Calculated properties

Na7Li in P4/mmm was studied in r2SCAN, where its volume equals 35.4 Å³ per atom.
RhCu9Al8 in No. 166 was studied in r2SCAN, where its density equals 6.03 g/cm³, its energy above competing phases equals 46 meV/atom, its cohesive energy equals 4.15 eV/atom and its states at Fermi level equals 0.27 per eV per atom.
NbTeBr in No. 12 was studied in r2SCAN+D4, where its shear modulus equals 18 GPa and its Young's modulus equals 46 GPa.
Within r2SCAN, FeRu3Al4 in No. 229 is found to have a magnetic moment of 0.00 μB per atom.
La3MnSi5 in No. 190 was studied in r2SCAN, where its magnetic moment equals 0.00 μB per atom.
La2IrTa3O12 in No. 2 was studied in r2SCANh, where its magnetic moment equals 0.00 μB per atom.
a (0001)-oriented BiZnO3 surface in No. 146 was studied in r2SCAN, where its surface energy equals 0.53 J/m².
TlLa11Mo12N36 in No. 5 was studied in HSEsol, where its volume equals 15.6 Å³ per atom.
Sr7CuTa4V4O24 in No. 1 was studied in r2SCAN+U, where its shear modulus equals 95 GPa and its Young's modulus equals 237 GPa.
Within r2SCAN, Sc2CoGe6 in No. 38 is found to have a volume of 17.5 Å³ per atom.
Within HSE06, B7O2N5F2 in No. 11 is found to have a calculated band gap of 5.86 eV.
In experiments on ZnI2 (I41/acd), the band gap is 4.75 eV. ZnI2 in No. 43 was studied in HSE06, where its calculated band gap equals 4.28 eV.
In the lab, Er2CdS4 (Fd-3m) shows a density of 5.47 g/cm³ (spinel, calculated from lattice parameter). Within r2SCAN, Er2CdS4 in No. 227 is found to have a density of 5.51 g/cm³ and an energy above competing phases of -13 meV/atom.
Within HSE06, GePoO4 in No. 141 is found to have a calculated least direct gap of 4.74 eV and a calculated band gap with spin-orbit coupling of 3.48 eV.
The (10-11) surface of Cd(OH)F in R3m was studied in r2SCAN+rVV10, where its surface energy equals 0.74 J/m².
Y5Ag2Bi in No. 140 was studied in PBEsol, where its volume equals 26.4 Å³ per atom.
Sr2Y2HfCO2N2 in No. 139 was studied in r2SCAN, where its calculated band gap equals 0.00 eV.
Within r2SCAN, TiPt6Sn in R-3m is found to have a formation energy of -0.66 eV per atom.
Within r2SCAN+rVV10, V_Bi^{0} in NaBiS2 in No. 15 is found to have a change of the net moment by a vacancy of 1 μB.
Na3Al2V3O12 in No. 230 was studied in r2SCAN, where its volume equals 11.1 Å³ per atom.
Measurements on GeSe (Pnma) find a band gap of 1.2 eV (optical). Within G0W0 with spin-orbit coupling, GeSe in No. 40 is found to have a calculated band gap of 0.87 eV.
Within r2SCAN, Tb2MgS4 in No. 227 is found to have a shear modulus of 27 GPa and a Young's modulus of 70 GPa.
cubic Zn3N2 was studied in r2SCAN, where its bulk modulus equals 152 GPa.
B2C3N6 in R-3c was studied in a calculation of effective masses (r2SCAN on HSE06's structure, without spin-orbit coupling), where its distance from the electrons' edge to the other spin's equals 0.00 eV, its electrons' distance to the next band at their edge equals 0.33 eV, its holes' least distance to the next band, among the states near their edge equals 0.00 eV, its hole mass in the lightest direction equals 1.26 mₑ, its distance from the holes' edge to the other spin's equals 0.00 eV and its holes' distance to the next band at their edge equals 0.02 eV.